When ordered FrBr0.75I0.25 (Cmmm, #65) is calculated with GAM, the calculated band gap is 3.14 eV. We ran r2SCAN on Ta6As5P (P-62m, #189) and found that its calculated band gap is 0.00 eV. When Al6PAs3Sb2 (P-4m2) is calculated with r2SCAN, the calculated band gap is 1.23 eV. We ran HISS on YAu5As (P4/mmm, #123) and found that its calculated band gap is 0.00 eV. When CdHgZn3S3Te2 (Cm, #8) is calculated with HSE06, the calculated band gap is 1.12 eV. When Ba3Ti2O7 (Fmm2, #42) is calculated with B1WC, the calculated band gap is 3.56 eV. We ran LDA on RbKPdBr2Cl2 (P2/m) and found that its calculated band gap is 1.11 eV. We ran HSE06 on VFeSb (F-43m) (at 2.5 GPa) and found that its calculated band gap is 1.43 eV. When PbBi2S4 (R-3m, #166) is calculated with sX-LDA, the calculated band gap is 1.02 eV. We ran optB88-vdW on ScTiMo4 (F-43m, #216) (on the lattice of ScHfMo4) and found that its calculated band gap is 0.00 eV. When TaNbSi2C4 (P3m1, #156) (-4.5% biaxial strain in the (10-10) plane) is calculated with HSE06, the calculated band gap is 0.00 eV. We ran r2SCAN+SOC on HgBeZn2S4 (R3m, #160) and found that its calculated band gap is 1.41 eV. When Cu2ZnI4 (I-42m, #121) is calculated with DD-PBE0, the calculated band gap is 3.35 eV. In experiments on Cu2ZnI4 (I-42m), the band gap is 3.1 eV (film, optical absorption). We ran HSE12s on GeSi5 (Imm2, #44) (at 2 GPa) and found that its calculated band gap is 1.04 eV. We ran HSE06 on InGa3S2Te4 (P1, #1) and found that its calculated band gap is 2.25 eV. We ran HSE06 on K3InI4 (I4/mmm, #139) (+3% uniaxial strain along [100], other dimensions held) and found that its calculated band gap is 2.95 eV. When YSc4AlN6 (P-3m1, #164) is calculated with HSE06, the calculated band gap is 1.01 eV. When Y3GaO (Pm-3m) is calculated with HISS, the calculated band gap is 0.00 eV. We ran r2SCAN on HfZr2GeO8 (Cmm2) and found that its calculated band gap is 3.00 eV. When Fe5Ga (Cmmm) (+1.6% biaxial strain in the (001) plane, other dimensions held) is calculated with r2SCAN+rVV10, the calculated band gap is 0.00 eV. When Ca2PtO4 (Cmmm) is calculated with DD-r2SCANH, the calculated band gap is 4.02 eV. We ran HSE06 on SnSiGe2 (Pmn21) and found that its calculated band gap is 0.36 eV. When NaLuO2 (P63/mmc) is calculated with HSE06, the calculated band gap is 5.27 eV. We ran HSE06+D3(BJ) on La3HF2Cl6 (Cm) and found that its calculated band gap is 5.60 eV.